Computed values

* Mo4O11 (R-3m): r2SCAN+rVV10 average volume per atom 14.8 Å^3/atom; vs observed: Mo4O11 (Pna21): volume 15.03 Å³/atom (diffraction)
* ordered Cs2Li2CuGaSe2.5S1.5 (P1): r²SCAN average volume per atom 25.0 Å^3/atom
* Pb2RhRuSc4 (P4/mmm): r²SCAN average volume per atom 20.5 Å^3/atom
* F9O6Rb5Ti4 (P6_3/mmc): HSE06 average volume per atom 14.6 Å^3/atom
* Cs2K7Sb3 (P-3m1): optB86b-vdW average volume per atom 38.2 Å^3/atom
* Cu16Zn7InSn8PTe7Se24 (Cm): HSEsol average volume per atom 24.0 Å^3/atom
* ZnNi3O4 (Pm-3m): r2SCAN+U average volume per atom 9.3 Å^3/atom
* CuO3Ta (C2/m): r2SCAN+U+rVV10 average volume per atom 13.7 Å^3/atom
* Li10Ba5Ge4SiO20 (I-4): r²SCAN average volume per atom 12.9 Å^3/atom
* O6Sr4V (R-3c): r²SCAN average volume per atom 14.6 Å^3/atom
* B4LaMo (Pbam): r²SCAN average volume per atom 11.6 Å^3/atom
* Bi4In7S18Tl (Pm): HSE06+D3 average volume per atom 22.6 Å^3/atom
* ordered In0.25Al0.75S (P2/m): r2SCAN+rVV10 average volume per atom 23.5 Å^3/atom
* LiCuTe (F-43m): r2SCAN+rVV10 average volume per atom 19.7 Å^3/atom
* strontium tetraborate (P2_12_12): r²SCAN average volume per atom 8.3 Å^3/atom; vs observed: SrB4O7 (Pmn21): volume 8.37 Å³/atom (diffraction)
* ordered MgSn0.5Si0.5N2 (Pc): r²SCAN average volume per atom 12.2 Å^3/atom
* BiFeNiS2Sb (P2_1): r2SCAN+rVV10 average volume per atom 18.2 Å^3/atom
* Ag5AlSn2 (Pmm2): r²SCAN average volume per atom 18.9 Å^3/atom
* Cs2F5GdHNa (P3m1): r²SCAN average volume per atom 18.9 Å^3/atom
* K2MgHfS4 (I-42m): r2SCAN+rVV10 average volume per atom 24.5 Å^3/atom
* PSTeTi2 (R3m): r2SCAN+D3 average volume per atom 19.5 Å^3/atom
* Ni5Pt3 (Immm): r²SCAN average volume per atom 12.5 Å^3/atom
* GaLa3O6 (Cmc2_1): HSE06 average volume per atom 15.7 Å^3/atom
* Cr2Tc2Ti3 (R-3m): r²SCAN average volume per atom 14.7 Å^3/atom